Simulation summary

Calculations on ThCr2Si2-type Co2LaP2 (at 6 GPa) with WC yield a magnetic moment of 0.21 μB per atom. In the lab, Co2LaP2 (I4/mmm) shows a net moment of 0.184 μB/atom (at 2 K, from Arrott plots of the magnetisation, on a single crystal).
Calculations on C2O4Pb [C2/c] with r2SCAN+rVV10 yield a lowest optical phonon at the zone centre (negative if imaginary) of 68.51 cm⁻¹.
With HSE06 hybrid DFT, we obtain for Pt2Pd [I4/mmm] a volume of 15.0 Å³ per atom.
Calculations on B2ScTa [Amm2] with r2SCAN+D3(BJ) yield a volume of 11.9 Å³ per atom.
With HSE06 hybrid DFT, we obtain for YAgTe2 [P212121] (remark: without LO-TO splitting) a highest zone-center phonon of 186 cm⁻¹.
Calculations on AsRbS2 [Cc] (+2% biaxial strain in the (010) plane) with SevenNet-0 (machine-learned potential) yield a volume of 35.9 Å³ per atom.
Calculations on Al3GaN4 [R3m] (-2% biaxial strain in the (0001) plane) with evGW@r2SCAN yield a calculated smallest direct gap of 5.339 eV. As measured, Al0.75Ga0.25N (alloy, wurtzite, P63mc) has a band gap of 5.25 eV (film, 300 K, deep-UV photoluminescence).
With rev-vdW-DF2, we obtain for BBiS4Sr [C2/m] (-1.2% biaxial strain in the (100) plane) a calculated smallest direct gap of 1.828 eV.
With MACE-MPA-0+D3(BJ) (machine-learned potential), we obtain for CaCl2N2 [C2/m] a shear modulus (Hill average) of 5.07 GPa, a Young's modulus (Hill average) of 13.08 GPa and a Poisson's ratio (Hill average) of 0.291.
With GGA-PBEsol, we obtain for As4Ga3In2Sb [Imm2] a shear modulus (Hill average) of 31.37 GPa, a Young's modulus (Hill average) of 79.90 GPa, a Poisson's ratio (Hill average) of 0.274, a Vickers hardness (empirical estimate) of 4.737 GPa, a longitudinal speed of sound in a polycrystal of 4.277 km/s and a transverse speed of sound in a polycrystal of 2.388 km/s.
With r2SCAN meta-GGA, we obtain for InGa2AlO6 [R-3] (+1.5% biaxial strain in the (0001) plane, other dimensions held) (remark: without LO-TO splitting) a highest zone-center phonon of 668 cm⁻¹.
With TASK, we obtain for CdMgS3Zn [P1] a hole mass (harmonic mean over directions) of 0.583 m_e.
Calculations on rock-salt CZr [Fm-3m] (-2% uniaxial strain along [111]) with HSE06 hybrid DFT yield a density of states within about 0.2 eV of the Fermi level of 0.106 states/eV per atom, an energy relative to the unstrained cell of 6.937 meV/atom and a uniaxial stress, positive in tension of -8.514 GPa.
Calculations on Mg2Si [Fm-3m] (at 3 GPa) with HSE12s yield a volume of 20.1 Å³ per atom. Measurements on Mg2Si (Fm-3m) at ambient pressure find a volume of 21.34 Å³/atom (diffraction).
With GFN1-xTB (tight binding), we obtain for Mo3SSe7W [P3m1] (at 6 GPa) (remark: without LO-TO splitting) a highest zone-center phonon of 379 cm⁻¹.
With r2SCAN+D3(BJ), we obtain for Cs2NaAsBr2Cl4 [I4/mmm] (remark: doubtful: it includes the strain energy of another functional's geometry) an energy of mixing from Cs2NaAsBr6 and Cs2NaAsCl6 in the Fm-3m structure of 5.678 meV/atom.
With vdW-DF3-opt2, we obtain for ReTa [Pm-3m] a volume of 16.1 Å³ per atom.
Calculations on Cs3H4KS4 [R3m] with r2SCAN meta-GGA yield a formation energy of -0.91 eV per atom.
Calculations on AsNiZn [F-43m] with r2SCAN meta-GGA yield a calculated band gap of 0.00 eV.
Calculations on PtBiTe [Pmn21] with HSE06 hybrid DFT yield a formation energy of -0.43 eV per atom.
Calculations on F2Fe2OPb2S2 [I4/mmm] with r2SCAN meta-GGA yield a volume of 16.5 Å³ per atom.
Calculations on InGa3PSb2As [Pmm2] (-3% uniaxial strain along [001], other dimensions held) with HSE06 hybrid DFT yield a calculated smallest direct gap of 0.644 eV, an energy relative to the unstrained cell of 7.385 meV/atom and a uniaxial stress, positive in tension of -3.007 GPa.
With r2SCAN meta-GGA, we obtain for MoV2W [Fm-3m] (at 1.5 GPa) (remark: without LO-TO splitting) a highest zone-center phonon of 296 cm⁻¹.
Calculations on TiMoP [Pmmn] with HSE03 yield a calculated band gap of 0.00 eV.
With MACE-MPA-0 (machine-learned potential), we obtain for AgMg3Zn2 [Amm2] a transverse speed of sound in a polycrystal of 2.000 km/s and an elastic Debye temperature of 253.4 K.
With PET-OMat-S (machine-learned potential), we obtain for BiBr6Li2Rb [R-3] a bulk modulus of 11 GPa.
With HISS, we obtain for AlMo4Ru3 [P4/mmm] a density of states within about 0.2 eV of the Fermi level of 0.633 states/eV per atom.
With HSE06 hybrid DFT, we obtain for Ag2Al2Cu3 [C2/m] a formation energy of -0.12 eV per atom.
With HSE06+D3(BJ), we obtain for Br6Cu2Mo [R-3] (remark: doubtful) a calculated band gap of 0.39 eV.
With r2SCAN meta-GGA, we obtain for AlO4V [C2/m] (remark: doubtful) an electron effective mass of 3.65 electron masses.
With DFT-LDA, we obtain for Ca3CdO4 [Pmmm] a mean electronic relative permittivity of 4.375 and a long-wavelength refractive index (mean over directions) of 2.092.
With r2SCAN meta-GGA, we obtain for V5Zn [Cmmm] (remark: without LO-TO splitting) a highest zone-center phonon of 308 cm⁻¹.